r2SCANh predicts that rhombohedral CsGeBr3 in R3m (on the r2SCAN+rVV10 structure) has a calculated direct gap Eg^dir of 1.64 eV.
r2SCANh gives YAB (YAB) a formation energy from the elements of -3.1 eV/atom.
HSE06 hybrid DFT predicts that rubidium hexafluorozirconate in P-3m1 (remark: the highest of several in any direction) has a long-wavelength LO phonon frequency ωLO of 578 cm^-1.
r2SCAN meta-GGA predicts that LuAg2 in I4/mmm has a cell length a of 3.634 Å and a c of 9.112 Å. When it is measured, a = 3.628, c = 9.113 Å (MoSi2 type).
vdW-DF-cx predicts that cubic triniobium tin has a formation energy from the elements of -0.2 eV/atom. As measured, NbSn0.3333 (alloy, Pm-3n) has a formation enthalpy of -21.59 kJ/mol, or -0.1678 eV/atom (298 K, Knudsen effusion mass spectrometry at high temperature).
SCAN predicts that 1T-zirconium disulfide has a cell length a of 3.692 Å and a c of 6.086 Å. In experiments on it, a = 3.661, c = 5.825 Å (CdI2 type).
HSEsol predicts that orthorhombic europium manganite has a calculated direct gap Eg^dir of 2.05 eV.
SCAN predicts that La2S3 in Pnma has a longitudinal velocity of sound of 4.98 km s⁻¹, a shear sound velocity of 2.72 km s⁻¹ and a Debye temperature TD of 307 K. As measured, it has a Debye temperature of 317 K (α).
DFT-LDA gives crocoite (lead chromate) an average volume per atom of 14 A^3/atom. Measurements on it find a volume of 14.67 Å³/atom (diffraction).
DFT (PBEsol) predicts that aluminium oxychloride in Pmmn has an average volume per atom of 16 A^3/atom. In the lab, it shows a volume of 16.71 Å³/atom (diffraction).
rVV10 gives sylvanite AgAuTe4 a formation energy from the elements of 0.0 eV/atom.
B3LYP predicts that cubic CaTiO3 in Pm-3m has a formation energy from the elements of -3.4 eV/atom. When CaTiO3 (Pnma) is measured, the formation enthalpy is -1660 kJ/mol (298 K).
DFT (PBEsol) predicts that Na6Si3OS8 in P2_1/c has a formation energy from the elements of -1.2 eV/atom.
LAK gives lanthanum nickel carbide in Amm2 a formation energy from the elements of -0.2 eV/atom.
revPBE+D3 gives Heusler-type trimanganese silicide a cell length a of 5.551 Å. Measurements on it find a = 5.726 Å (DO3, powder, X-ray diffraction).
TASK gives CsLu7S11 in Cmce (on the r2SCAN+rVV10 structure) a calculated direct gap Eg^dir of 3.06 eV.
PBE0 predicts that Na3VB6O13 in P212121 (on the r2SCAN structure) (remark: it relaxed far from the starting structure) has a calculated direct gap Eg^dir of 5.95 eV.
vdW-DF3-opt2 gives sodium manganese trifluoride in Pnma a bulk modulus of 65 GPa.
r2SCAN+D3 predicts that orthorhombic calcium zirconate has a bulk modulus of 167 GPa. Measurements on it find a bulk modulus of 154 GPa.
DFT (PBEsol) predicts that spinel cadmium indium sulfide has an average volume per atom of 23 A^3/atom. When it is measured, the volume is 22.48 Å³/atom (diffraction).
optB86b-vdW predicts that lacunar spinel GaV4Se8 in F-43m has a spin moment per V atom of 1.16 μ_B.
HSE06 hybrid DFT gives spinel ZnCr2Se4 a calculated band gap of 1.2 eV. Experiment gives it an optical gap of 1.28 eV (spinel, optical measurement).
B3LYP predicts that vanadium(III) oxychloride in Pmmn (using the Hubbard-U-corrected r2SCAN-rVV10 structure) has a calculated band gap of 3.2 eV. In experiments on VOCl (Pmmn), the band gap is 2.1 eV.
PBE+D3 predicts that CsCeCdSe3 in Cmcm has a magnetic moment of 0.2 Bohr magnetons per atom.